Simulation summary

Crystal	Symmetry	Case	Theory	Remark	Result	measured
HfBr2I2	P2/c	neutral Hf vacancy, 30-atom cell	HSE06+D3(BJ)	-	calculated widest gap near the Fermi level 1.724 eV; calculated gap between filled and empty levels 1.724 eV	-
VSe₅	Cmcm, no. 63	nanosheet, 1 ML	MACE-MPA-0 (machine-learned potential)	doubtful: it includes the strain energy of another functional's geometry	energy of formation -0.32 eV/atom	-
Zr₅Pb₃Se	P6₃/mcm, no. 193	neutral Zr-on-Pb antisite defect (Zr(Pb)), relative to the pure elements, supercell of 36 atoms	PBEsol	-	defect formation energy 1.69 eV	-
CeCoGeH	P4/nmm, no. 129	(101) surface, t_film = 10.4 Å	r2SCAN	-	electron affinity 4.03 eV	-
BaNi2As2O8	R-3	Ge substituting for As, 1 in 8	PBEsol	-	net spin moment of the cell 15 μB; largest spin moment on one atom 1.548 μB	-
Ga2PSb	I-42d	(110) surface, 8.2 Å film	HISS	-	calculated band gap 1.72 eV	-
Fe₄Co₃	I4/mmm, no. 139	-	MACE-MPA-0 (machine-learned potential)	-	bulk modulus 211 GPa	-
AlGaSe2	Cm	-	SCAN+rVV10	doubtful: the cell isn't fully relaxed	mean electron mass 0.44 m_e	-
Na₂SrCoO₄	I4̄, no. 82	(100) surface, t_film = 8.5 Å	r2SCAN	-	surface energy 0.88 J/m2	-
CV₂	P3̄m1, no. 164	Br-on-C substitution (Br(C)), on 1 of 9 sublattice sites	MS0	-	density of states within about 0.4 eV of the Fermi level 0.612 states/eV per atom	-
C54 TiGe2	Fddd	-	PBEsol	-	volume 15.5 Å³/atom	volume = 15.97 Å³/atom (diffraction)
aluminum chloride (AlCl₃)	R3̄, no. 148	nanosheet, 4 ML	rev-vdW-DF2	-	electron affinity 2.55 eV	-
Mg₃Y₂	P4/mmm, no. 123	(110) surface, t_film = 10.5 Å	HSE06	-	calculated band gap 0.00 eV	-
Ca2Pb	Pnma	(100) surface, 18.4 Å film	r2SCAN	-	calculated band gap 0.43 eV	bulk Ca2Pb (Pnma): band gap = 0.46 eV (temperature dependence of resistivity)
ordered In₀.₈Al₀.₂Sb	I4̄, no. 82	Cd-on-Al substitution (Cd(Al)), on 1 of 4 sublattice sites	HSE06	doubtful: it includes the strain energy of another functional's geometry	substitution energy 0.85 eV	-
Ti2Ru3Ga	P4/mmm	(101) surface, 11.5 Å film	optPBE-vdW	-	work function 3.89 eV	-
Pd₅Ni	P4/mmm, no. 123	(101) surface, t_film = 5.3 Å	HISS	-	density of states within about 0.2 eV of the Fermi level 0.200 states/eV per atom; spin polarisation near the Fermi level -14.37 %; largest spin moment on one atom 1.538 μB	-
MnPd₆In	P4/mmm, no. 123	neutral Pd-on-In antisite defect (Pd(In)), simulation box of 32 atoms	r2SCAN+rVV10	-	density of states within about 0.4 eV of the Fermi level 0.805 states/eV per atom; spin polarisation near the Fermi level -13.19 %; net spin moment of the cell 20.58 μB; largest spin moment on one atom 4.249 μB	-
RhSnTe	P2₁/c, no. 14	(110) surface, t_film = 8.8 Å	HISS+SOC	doubtful	electron affinity 4.81 eV	-
monoclinic lanthanum oxyorthosilicate	-	Fe-on-Si substitution (Fe(Si)), on 1 of 4 sublattice sites	r2SCAN	-	net spin moment of the cell 4 μB; largest spin moment on one atom 2.923 μB	-
RbAgO₂	C2/c, no. 15	(100) surface, t_film = 6.5 Å	PBEsol	-	calculated band gap 1.25 eV	-
Eu₄NiPtCu₂Al₈	Cm, no. 8	-	PBEsol	-	density of states within about 0.4 eV of the Fermi level 2.042 states/eV per atom; spin polarisation near the Fermi level 76.44 %; largest spin moment on one atom 6.723 μB; energy of mixing from Eu2PtCuAl4 and Eu2NiCuAl4 in the Amm2 structure 0.807 meV/atom	-
Ti₅Ge₃	P6₃/mcm, no. 193	Pt-on-Ti substitution (Pt(Ti)) (8-fold site), on 1 of 20 sublattice sites	TM	-	density of states within about 0.4 eV of the Fermi level 0.774 states/eV per atom	-
Ta₂Ti₂Cu₃	P3m1, no. 156	-	mBEEF	-	density of states within about 0.4 eV of the Fermi level 1.001 states/eV per atom	-
ZnSnSbBi	R3m, no. 160	(112̄0) surface, t_film = 4.5 Å	EV93	-	electron affinity 3.63 eV	-
SrLaAgS₂Te	Cmcm, no. 63	neutral Te monovacancy (V(Te)), simulation box of 36 atoms	r2SCAN0	-	calculated widest gap near the Fermi level 2.606 eV; calculated gap between filled and empty levels 2.606 eV	-
PtCo₅Al₆	Cmmm, no. 65	-	HSE06	doubtful: it includes the strain energy of another functional's geometry	energy of formation -0.64 eV/atom	-
Rh₇Ni	Fm3̄m, no. 225	neutral Rh monovacancy (V(Rh)) (next to 2 Ni and 10 Rh), 32-atom supercell, Ni-rich conditions	LDA	doubtful: it includes the strain energy of another functional's geometry	defect formation energy 2.37 eV	-
HfSi2	P6222	(0001) surface, 11.3 Å film	r2SCAN+D3(BJ)-ATM	-	surface energy 2.07 J/m2	-
Hf15Te10Br2	Cm	far pair	vdW-DF3-opt2	-	density of states within about 0.4 eV of the Fermi level 0.533 states/eV per atom	-
BaRuV₂O₈	P3̄m1, no. 164	(101̄0) surface, t_film = 4.8 Å	PBEsol	-	work function 4.64 eV	-
MnCoPdNi	P4₂/mmc, no. 131	neutral Mn-on-Co antisite defect (Mn(Co)), relative to the pure elements, supercell of 32 atoms	rVV10	doubtful: it includes the strain energy of another functional's geometry	defect formation energy 0.30 eV	-